Calculated properties

When Pb2HfSnO6 in Pmm2 is calculated with DFT (PBE), the average volume per atom is 14.5 A^3/atom.

We ran HSE06@PBE on InGa2P3 in R3, No. 146 (P = 3 GPa) and found that its theoretical band-gap energy is 1.73 eV.

We ran DFT (LDA) on SnS2O6 in Pa-3, No. 205 (remark: doubtful: it includes the strain energy of another functional's geometry) and found that its ΔEf is -1.62 eV/atom.

When TaAs (tantalum arsenide) in P63mc, No. 186 is calculated with DFT (r2SCAN), the average volume per atom is 18.6 A^3/atom.

We ran PBE+D3(BJ) on KBiO2 in R-3m, No. 166 (remark: without LO-TO splitting) and found that its highest-frequency Γ mode without LO–TO splitting is 395 1/cm.

When Mg2ZrO4 in Imma, No. 74 (uniaxial strain ε = +3% along [010]) is calculated with DFT (PBEsol), the average volume per atom is 11.9 A^3/atom.

When Mg2GeO4 (magnesium orthogermanate) in P-3m1, No. 164 (+1% biaxial strain parallel to (0001)) is calculated with HSE06@PBE, the theoretical band-gap energy is 5.08 eV. Experiment gives Mg2GeO4 (spinel, Fd-3m) an optical gap of 5.1 eV (film, spectroscopic ellipsometry).

When Ti3VO8 in C2/m (-0.75% biaxial strain in the (100) plane) is calculated with DFT (PBEsol), the lattice parameter a is 9.247 Å, the b-axis lattice constant is 5.783 Å, the lattice parameter c is 4.543 Å, the density is 4.409 g/cc, the average nearest-neighbor distance is 1.917 Å and the shortest Ti nearest-neighbour distance is 1.924 Å.

When MgZnO2 in R-3m (-3% biaxial strain in the (0001) plane) is calculated with HSE06@PBE, the theoretical band-gap energy is 4.67 eV. In the lab, MgZnO2 (alloy, P63mc) shows a band gap of 4.5 eV (film).

When ZnCuRh4O8 in F-43m, No. 216 (-3.6% biaxial strain parallel to (111)) is calculated with DFT (PBE), the average volume per atom is 11.1 A^3/atom.

We ran DFT (PBEsol) on LiFeS2O8 in C2/m, No. 12 and found that its largest on-site spin moment is 3.792 μ_B. Measurements on LiFeS2O8 (P21/c) find an ordered moment of 4.33 μB (for Fe, 1.85 K, neutron powder diffraction).

We ran PW91 on NiAl in Pnma and found that its ΔEf is -0.58 eV/atom. When NiAl (CsCl type, Pm-3m) is measured, the formation enthalpy is -28.3 kcal/mol (298 K).

We ran PET-OMAD-S (machine-learned potential) on RbGeBr2I in P4/mmm, No. 123 and found that its C44 is 7.11 GPa.

When KSbO3 (potassium metaantimonate) in R-3, No. 148 is calculated with DFT (PBEsol), the effective mass of electrons is 0.44 m₀.

We ran GFN1-xTB (tight binding) on Bi6TeSe5 in P3m1, No. 156 and found that its C44 is 25.13 GPa and its Hill-averaged Poisson ratio is 0.351.

We ran DFT (LDA) on CdI2-type magnesium chloride ((0001)-plane biaxial strain: +1.5%, cell clamped out of plane) and found that its mh* (harmonic average over directions) is 1.078 m₀, its ΔE vs. the undeformed cell is 2.216 meV per atom and its mean in-plane stress (negative in compression) is 1.387 GPa.